Formula  Space group  System  Theory  Result  expt.
In₂GeSiO₇  Cm  -  DFT (PBE)  a 6.721 Å; b-axis lattice constant 8.863 Å; c lattice constant 4.889 Å  -
TaW₂N₃  R32  -  r2SCAN meta-GGA  a 5.008 Å; c lattice constant 8.644 Å  -
B2 MnPd  -  Zn_Pd center, 1 in 16  DFT (PBEsol)  a 3.051 Å; average bond length at the dopant site (8 nearest neighbors) 2.632 Å; per-atom volume change ΔV/V0 0.000 %  -
ordered Ta₀.₅Nb₀.₅W  P2/m  Zr_Ta center, 25% Zr  DFT (PBEsol)  a 2.798 Å; b-axis lattice constant 4.540 Å; c lattice constant 5.316 Å; average bond length at the dopant site (8 nearest neighbors) 2.810 Å; per-atom volume change ΔV/V0 1.001 %  -
L12 Fe3Pt  Pm-3m  -  DFT (PBEsol)  a 3.674 Å  a = 3.75 Å (L12 cubic, 300 K)
YGaAl₂N₄  P-42m  -  DFT (PBEsol)  a 4.600 Å; c lattice constant 4.678 Å  -
Co₂Cu  P2/m  Pd_Cu center, 12.5% Pd  DFT (PBEsol)  a 4.353 Å; b-axis lattice constant 2.464 Å; c lattice constant 6.092 Å; average bond length at the dopant site (12 nearest neighbors) 2.527 Å; per-atom volume change ΔV/V0 1.540 %  -
NbFeSb half-Heusler  -  -  DFT (PBE)  a 5.956 Å  a = 5.95 Å (half-Heusler)
In₅Al₂As₅Sb₂  R3m  Si_Al center (next to 1 As and 3 Sb), 25% Si  r2SCAN meta-GGA  a 4.350 Å; c lattice constant 73.60 Å; average bond length at the dopant site (4 nearest neighbors) 2.556 Å; per-atom volume change ΔV/V0 0.029 %  -
WCr3O8  Cmmm  -  DFT (PBEsol)  a 6.332 Å; b-axis lattice constant 6.469 Å; c lattice constant 5.851 Å  -
Hf₂ZrS₆  -  P_S center (next to 3 Hf) in a sheet, 1 in 18  DFT (PBEsol)  a 3.597 Å; b-axis lattice constant 18.69 Å; geometric thickness (center to center of the outermost atoms) 3.005 Å; average bond length at the dopant site (3 nearest neighbors) 2.550 Å; areal strain based on area per atom -0.917 %  -
Ta  Im-3m  -  DFT (PBEsol)  a 3.282 Å; density ρ 17.00 g/cm³; average nearest-neighbor distance 2.842 Å; average distance from Ta to its 8 nearest neighbors 2.842 Å  a = 3.31 Å (bcc), density = 16.67 g/cm³ (bcc, 298 K)